a (100)-oriented orthorhombic ZnCl2 surface (film thickness 9.6 Å) was studied in RPBE, where its conduction band minimum below the vacuum level equals 3.5 eV. Within rev-vdW-DF2, a zirconium substitutional on lanthanum in Bi2La (space group Cmce) (sublattice concentration 1/8) is found to have a substitution energy of 1.9 eV. TiWO4 (space group I-4m2) was studied in DFT-PBE, where its a-axis lattice constant equals 3.933 angstrom, its lattice parameter c equals 8.706 angstrom, its density equals 7.291 g/cm³, its ⟨dNN⟩ equals 1.969 angstrom and its minimum nearest-neighbour distance equals 1.968 angstrom. Within r²SCAN+rVV10, a neutral Te vacancy (site 6 of 7) in Mo2V2SeTe7 (space group P3m1) (36-atom cell) is found to have a DOS within ~0.4 eV of EF of 0.248 states/eV per atom, a spin polarisation in the vicinity of the Fermi level of 37.83 %, a total spin magnetic moment of the cell of 8.039 μ_B and a maximum local spin moment of 1.861 μ_B. Within DFT (LDA), a (001)-oriented MoW2Si6 surface (space group Immm) (film thickness 9.7 Å) (remark: doubtful: it includes the strain energy of another functional's geometry) is found to have a specific surface energy of 3.2 J m⁻². A neutral Pt-on-Pd antisite in L10 PdPt (space group P4/mmm) (32-atom cell) was studied in DFT-PBEsol (remark: doubtful), where its DOS within ~0.4 eV of EF equals 1.519 states/eV per atom. Within MACE-MPA-0+D3(BJ) (machine-learned potential), a two-dimensional crystal of monoclinic InSe (space group C2/m) (1-layer-thick film) is found to have a ΔEf of -0.3 eV atom⁻¹. Within PBEsol+D3, a (10-11)-oriented ilmenite-type KSbO3 surface (film thickness 9.1 Å) is found to have an ionization potential of 4.3 eV. a (100)-oriented In4GaAs2Bi3 surface (space group I-4m2) (film thickness 4.6 Å) was studied in DFT-PBE (remark: doubtful: the gap is so narrow that the bands may be crossed or inverted), where its calculated direct band gap equals 0.098 eV. W4Ti (space group Fmmm) was studied in EAM (force field), where its G_VRH equals 118.8 GPa and its VRH-averaged elastic modulus E equals 306.6 GPa. a (101)-oriented Ni2B surface (space group I4/mcm) (film thickness 8.0 Å) was studied in DFT-PBEsol, where its ⟨dNN⟩ equals 2.036 angstrom, its height difference between the highest and lowest nuclei in the film equals 6.744 angstrom and its minimum nearest-neighbour distance equals 1.992 angstrom. A boron substitutional on carbon (next to 3 Si and 1 Ti) in TiSiC2 (space group P3m1) (with 6.25% boron) was studied in HSE03, where its calculated widest DOS gap near the Fermi level EF equals 0.826 eV, its calculated energy of the lowest unoccupied state relative to the highest occupied state equals 0.826 eV, its total spin magnetic moment of the cell equals 1 μ_B and its maximum local spin moment equals 0.378 μ_B. a (11-20)-oriented Al2CS surface (space group R3m) (film thickness 10.4 Å) was studied in DFT (LDA) (remark: doubtful: it includes the strain energy of another functional's geometry), where its specific surface energy equals 1.4 J m⁻². Within vdW-DF-cx, a two-dimensional crystal of WSSe (space group P3m1) (thickness of 2 layers) (remark: doubtful) is found to have a conduction band minimum below the vacuum level of 4.6 eV. a (010)-oriented GaAl2In3P3As3 surface (space group Cm) (film thickness 12.3 Å) was studied in PBE0@PBE, where its calculated band gap Eg equals 2.4 eV. AlGa2PAs2 (space group Cm) was studied in DFT (r2SCAN), where its hole effective mass mh* harmonically averaged over directions equals 0.209 m₀. A neutral missing tellurium atom (next to 6 Ge) in Ge2Sc2Te5 (space group P-3m1) (36-atom simulation cell) was studied in hybrid DFT (HSE06), where its calculated widest DOS gap near the Fermi level EF equals 0.526 eV and its calculated energy of the lowest unoccupied state relative to the highest occupied state equals 0.526 eV. Within r²SCAN+rVV10, TiHf2C3 (space group P-3m1) is found to have a DOS within ~0.4 eV of EF of 0.129 states/eV per atom. Within DFT-PBE, LiBC5 (space group Amm2) is found to have an a-axis lattice constant of 3.848 angstrom, a b lattice parameter of 7.639 angstrom, a lattice parameter c of 4.425 angstrom, a density of 1.987 g/cm³, a ⟨dNN⟩ of 1.587 angstrom and a minimum nearest-neighbour distance of 1.442 angstrom. A ruthenium substitutional on cobalt in AlCo (space group R-3m) (sublattice concentration 1/16) was studied in DFT-PBE, where its DOS within ~0.4 eV of EF equals 0.906 states/eV per atom, its spin polarisation in the vicinity of the Fermi level equals -23.86 % and its maximum local spin moment equals 0.696 μ_B. Co3IrSi4 (space group R3) was studied in r²SCAN+rVV10, where its G_VRH equals 111.9 GPa, its VRH-averaged elastic modulus E equals 292.7 GPa, its c11 equals 396.6 GPa, its c12 equals 176.0 GPa and its c13 equals 177.3 GPa. a (010)-oriented TiZrSi2 surface (space group Pmc2_1) (film thickness 15.4 Å) was studied in DFT-PBEsol, where its specific surface energy equals 2.5 J m⁻². Within DFT (LDA), Nb2SSe3 (space group P3m1) (remark: doubtful) is found to have a DOS within ~0.4 eV of EF of 0.713 states/eV per atom. Within HSE06@PBE, a sheet of Ge2SSe (space group Pmc21) (1 layer) is found to have a calculated band gap Eg of 1.9 eV. In experiments on bulk Ge2SSe (alloy, Pnma), the band gap is 1.38 eV (polarised absorption and photoreflectance). Within DFT-PBEsol, the (001) surface of AlPO4 (space group P21) (4.5 Å film) is found to have a specific surface energy of 0.5 J m⁻². Within PBE+D3(BJ), W4Se5Te3 (space group P3m1) is found to have a bulk modulus of 55 GPa. Neutral interstitial oxygen in AlInO3 (space group P6_3/mmc) (30-atom supercell, elemental reference states) was studied in DFT-PBEsol, where its formation energy equals 2.0 eV. a (110)-oriented LaSO surface (space group Cmce) (film thickness 10.7 Å) was studied in DFT-PBEsol, where its ionization potential equals 3.5 eV. Within rev-vdW-DF2, a gallium substitutional on silicon (next to 4 Ge) in SiGe (space group Amm2) (-1.2% equibiaxial strain in (100) ∥ cubic {110}, replacing 1 in every 16) (remark: doubtful: it includes the strain energy of another functional's geometry) is found to have a substitution energy of 0.3 eV. Within DFT-PBEsol, Al substituting for Ge in Sn5Ge3 (space group P-43m) (1 in 12) (remark: doubtful) is found to have a substitution energy of 0.1 eV. A neutral missing niobium atom in NbS2Cl2 (space group C2/m) (30-atom supercell, elemental reference states) was studied in PBE+D3(BJ), where its formation energy equals 5.5 eV. LaP3O9 (space group C2221) was studied in DFT (r2SCAN), where its ΔEf equals -2.8 eV atom⁻¹.